Formula  Symmetry  System  Functional  Remark  Result  observed
CaMn2Sb2  P-3m1  -1.6% biaxial strain in the (0001) plane  BLYP  -  volume per atom 26.8 Å³ per atom  -
BaCaO6Ti2  Fm-3m  -  DFT-PBEsol  -  Voigt-Reuss-Hill Poisson ratio ν_VRH 0.243; polycrystalline longitudinal sound velocity 8.123 km s⁻¹; isotropic aggregate VS 4.735 km s⁻¹; elastic Debye temperature θD 683.8 K  -
C4Si3Sn  P-43m  +1.6% [111] uniaxial strain, lateral dimensions fixed  DFT-r2SCAN  -  theoretical smallest direct gap 2.014 eV  -
cubic perovskite calcium hafnium oxide  Pm-3m  at 9 gigapascals  DFT-PBEsol  -  electron effective mass 0.47 m_e  -
Na2NiO2  Immm  -  DFT-PBEsol  without LO-TO splitting  highest-frequency Γ mode without LO–TO splitting 596 cm-1  -
LaYAl2O6  Imm2  +5.4% shear strain between [001] and [100]  HSE06@PBE  -  theoretical smallest direct gap 6.136 eV  -
CaSr  Pmma  -  DFT-PBEsol  -  isotropic aggregate VS 1.915 km s⁻¹; elastic Debye temperature θD 176.5 K  -
MnFePd3Ni3  Pmmm  at 4.5 GPa  DFT-PBEsol  -  volume per atom 12.3 Å³ per atom  -
AgBr6Cs2Y  P4/mmm  ordering with P4/mmm symmetry, 67% of pairs unlike  PET-OMAD-S (machine-learned potential)  -  volume per atom 34.4 Å³ per atom  -
fresnoite (Ba2O8Si2Ti)  -  -1.5% biaxial strain parallel to (100)  DFT (LDA)  -  volume per atom 13.8 Å³ per atom  unstrained Ba2O8Si2Ti (P4bm): volume = 14.55 Å³/atom (diffraction)
TiO2 (titanium(IV) oxide)  Fm-3m  constrained to the ZrO2 lattice  WC  -  theoretical band gap Eg 0.94 eV  unstrained TiO2 (phase not stated): band gap = 3.0 eV (298 K)
M'-type yttrium orthotantalate  -  -0.8% biaxial strain parallel to (001)  DFT-PBE  -  direction-averaged hole mass mh (harmonic mean) 1.984 m_e; elastic strain energy 1.351 meV per atom; mean biaxial stress (tension positive) -1.938 GPa  -
cubic strontium hafnium oxide  -  at 8 gigapascals  DFT-PBE  -  volume per atom 13.6 Å³ per atom  -
Ba3ZrTi2O9  Pmm2  +1.12% shear strain between [100] and [010]  DFT-PBE  -  elastic strain energy 0.552 meV per atom; σ_shear 1.122 GPa  -
ScTaO4 (scandium orthotantalate)  Cmmm  +1.6% (001) biaxial strain, out-of-plane dimension fixed  DFT-PBEsol  -  elastic strain energy 7.303 meV per atom; mean biaxial stress (tension positive) 6.404 GPa  -
stishovite (silicon(IV) oxide)  P4_2/mnm  -  AM05  -  ΔEf -2.75 eV/atom  formation enthalpy = -3.0207 eV/atom (stishovite, 298 K)